{"compound": "tetragonal Fe1 Mn3 Ni2", "space_group": "P4/mmm", "method": "HSE06", "remark": "doubtful: it relaxed to a cell whose proportions differ from the given one's by over 8%", "calculated band-gap energy [eV]": 0.00}
{"compound": "LuMoO4Cl", "space_group": "P-1", "method": "r2SCAN", "maximum distance from Cl to its first-shell neighbors [Å]": 2.689}
{"compound": "BaSe3", "space_group": "Pc", "method": "HSE06", "remark": "doubtful: it relaxed to a cell whose proportions differ from the given one's by over 8%", "effective mass of electrons [mₑ]": 0.60}
{"compound": "orthorhombic As1 Cs2 P1 Si1", "space_group": "Ima2", "method": "EV93", "calculated band-gap energy [eV]": 1.53}
{"compound": "orthorhombic Mo2 Si4 V1 Zr1", "space_group": "Pmm2", "method": "PET-MAD-S 1.6 (machine-learned potential)", "remark": "without LO-TO splitting", "highest phonon wavenumber at q = 0 (without LO–TO splitting) [cm-1]": 417}
{"compound": "orthorhombic K1 Li1 Te1", "space_group": "Pnma", "method": "optPBE-vdW", "formation enthalpy [eV per atom]": -1.13}
{"compound": "rhombohedral Cd1 O4 Sc2", "space_group": "R3m", "method": "r2SCAN", "remark": "without LO-TO splitting", "highest phonon wavenumber at q = 0 (without LO–TO splitting) [cm-1]": 618}
{"compound": "hexagonal ordered PbSe0.5Te0.5", "space_group": "P-6m2", "observed": "PbSe0.5Te0.5 (alloy, Fm-3m): band gap 0.3 eV (300 K, optical gap)", "method": "HSE06", "calculated direct band gap [eV]": 1.287}